With r2SCAN, at 300 K with vibrations, we obtain for Sr8NiFe6RhO24 [Pm-3m, No. 221] a phonon-corrected volume V at room temperature from the r2SCAN meta-GGA of 11.48 Å³/atom. Calculations on SmTa26C27 [P-3m1, No. 164] with r2SCAN, at 300 K with vibrations yield a phonon-corrected volume V at room temperature from the r2SCAN meta-GGA of 11.38 Å³/atom. Calculations on LiMg7B16 [P6/mmm] with r2SCAN, at 300 K with vibrations yield a phonon-corrected volume V at room temperature from the r2SCAN meta-GGA of 9.64 Å³/atom. With r2SCAN+rVV10, at 300 K with vibrations, we obtain for Rb2ZnBe2Te4 [Ibam, No. 72] a phonon-corrected volume V at room temperature from the r2SCAN meta-GGA of 30.44 Å³/atom. Calculations on CsLi2TlTiO4 [Ima2, No. 46] with r2SCAN+rVV10, at 300 K with vibrations yield a phonon-corrected volume V at room temperature from the r2SCAN meta-GGA of 15.87 Å³/atom. With r2SCAN, at 300 K with vibrations, we obtain for LiFe7Co16Sn7P [F-43m, No. 216] a phonon-corrected volume V at room temperature from the r2SCAN meta-GGA of 13.02 Å³/atom. Calculations on Zr2Ni2Cu5 [C2/m, No. 12] with r2SCAN, at 300 K with vibrations yield a phonon-corrected volume V at room temperature from the r2SCAN meta-GGA of 13.55 Å³/atom. Calculations on PdHf8Ge4Te8 [R-3m, No. 166] with r2SCAN, at 300 K with vibrations yield a phonon-corrected volume V at room temperature from the r2SCAN meta-GGA of 25.17 Å³/atom. With r2SCAN, at 300 K with vibrations, we obtain for Mo2GaB2 [Pmmn, No. 59] a phonon-corrected volume V at room temperature from the r2SCAN meta-GGA of 11.17 Å³/atom. With r2SCAN, at 300 K with vibrations, we obtain for YZrAs2 [R-3m, No. 166] a phonon-corrected volume V at room temperature from the r2SCAN meta-GGA of 22.44 Å³/atom. With r2SCAN, at 300 K with vibrations, we obtain for Ti3Au2C2 [R-3m, No. 166] a phonon-corrected volume V at room temperature from the r2SCAN meta-GGA of 13.59 Å³/atom. With r2SCAN, at 300 K with vibrations, we obtain for Pb2Y2O7 [Fd-3m, No. 227] a phonon-corrected volume V at room temperature from the r2SCAN meta-GGA of 13.95 Å³/atom. With r2SCAN, at 300 K with vibrations, we obtain for Ta3Au2C2 [R-3m, No. 166] a phonon-corrected volume V at room temperature from the r2SCAN meta-GGA of 14.41 Å³/atom. With r2SCAN, at 300 K with vibrations, we obtain for LiGaO2 [I-42d] a phonon-corrected volume V at room temperature from the r2SCAN meta-GGA of 10.89 Å³/atom. In experiments on LiGaO2 (Pna21), the volume is 10.75 Å³/atom (diffraction). With r2SCAN, at 300 K with vibrations, we obtain for B1 tantalum carbide a phonon-corrected volume V at room temperature from the r2SCAN meta-GGA of 11.20 Å³/atom. As measured, TaC (Fm-3m) has a volume of 11.04 Å³/atom (diffraction). Calculations on ReRuAlSi2 [I4mm, No. 107] with r2SCAN, at 300 K with vibrations yield a phonon-corrected volume V at room temperature from the r2SCAN meta-GGA of 13.25 Å³/atom. With r2SCAN, at 300 K with vibrations, we obtain for manganese dioxide [Pbca, No. 61] a phonon-corrected volume V at room temperature from the r2SCAN meta-GGA of 9.64 Å³/atom. Measurements on MnO2 (P42/mnm) find a volume of 9.25 Å³/atom (diffraction).